First-principles data

C40 VSi2 by r2SCAN -> site moments (V) 0.18 μB
AcCrGeO6 (P-31c) by r²SCAN+U -> site moments (Cr) 1.03 μB, site moments (O) -0.04 μB
Li2AgPuCl6 (R3) by r2SCAN -> site moments (Pu) 4.71 μB
FePd2Cu2 (C2/m) by r2SCAN -> site moments (Fe) 3.36 μB, site moments (Pd) 0.20 μB
K3Ca2UO6 (C2/m, #12) by r²SCAN+U -> site moments (U) 0.91 μB
Co4RhIr (Immm, #71) by r2SCAN -> site moments (Co) 2.10 μB, site moments (Rh) 0.85 μB, site moments (Ir) 0.78 μB
C8H16HgMnN12S8 (I-4, #82) by r²SCAN+rVV10 -> site moments (Mn) 3.92 μB
La2Mg4CoPt (Amm2, #38) by r2SCAN -> site moments (Co) 1.64 μB
KPb2UCl8 (P2/m, #10) by r²SCAN+U -> site moments (U) 2.72 μB
La2NiRh3Ga4 (P-4m2, #115) by r2SCAN -> site moments (Ni) 0.19 μB
LaFeSn3 (I4mm, #107) by r2SCAN -> site moments (La) -0.14 μB, site moments (Fe) 2.10 μB
Sc2Ti3Ga4 (P21/c, #14) by r2SCAN -> site moments (Sc) 0.05 μB
Rb3LiCu2Br8 (P-3m1, #164) by r²SCAN+rVV10 -> site moments (Cu) 0.47 μB
TaCo2Pd (P4/mmm, #123) by r2SCAN -> site moments (Ta) -0.30 μB, site moments (Co) 0.78 μB
Li8NpS6 (R-3, #148) by r2SCAN -> site moments (Np) 2.93 μB
CrVO4 (C2/m, #12) by r²SCAN+U -> site moments (Cr) 2.32 μB, site moments (V) 0.19 μB [measured: CrVO4 (Cmcm): ordered moment 2.1 μB (powder, for Cr, 4.2 K, low-resolution neutron diffraction)]
Al2CrCl8 (Pca21, #29) by r²SCAN+U+rVV10 -> site moments (Cr) 3.47 μB
ZnPtSbO6 (P-31c, #163) by r2SCAN -> site moments (Pt) 0.24 μB, site moments (O) 0.11 μB
Co13Ir2 (P-1, #2) by r2SCAN -> site moments (Ir) 0.78 μB
RbLi6NpO6 (R-3m, #166) by r²SCAN+U -> site moments (Np) 1.87 μB, site moments (O) -0.04 μB
FeCoSi2 (P21, #4) by r2SCAN -> site moments (Fe) 0.74 μB, site moments (Co) 0.50 μB
CuRuF6 (P-1, #2) by r2SCAN -> site moments (Cu) 0.73 μB, site moments (Ru) 1.19 μB
Sc3Co8Sn (P3m1, #156) by r2SCAN -> site moments (Sn) 0.05 μB
Ca2PuHfN4 (P2/m, #10) by r2SCAN -> site moments (Pu) 3.64 μB
LaTc2Al2B (P4/mmm) by r2SCAN -> site moments (Tc) 0.11 μB
BiUTe (P4/nmm) by r²SCAN+rVV10 -> site moments (U) 2.72 μB, site moments (Te) -0.06 μB
K2InNpBr6 (P21/c, #14) by r²SCAN+U -> site moments (Np) 3.78 μB
CrV3O10 (P-4m2, #115) by r²SCAN+U+rVV10 -> site moments (Cr) 0.61 μB
Mn2Co4Ga2C (I4/mmm, #139) by r2SCAN -> site moments (Mn) 2.64 μB, site moments (Co) 1.15 μB, site moments (Ga) -0.08 μB, site moments (C) -0.22 μB
Cs3Np2OCl10 (C2/m) by r²SCAN+U -> site moments (O) -0.13 μB
KAgPuCl5 (C2/c, #15) by r²SCAN+U -> site moments (Pu) 4.72 μB
TiVMn2 (P4/mmm, #123) by r2SCAN -> site moments (Ti) -0.85 μB, site moments (V) -1.81 μB, site moments (Mn) 2.18 μB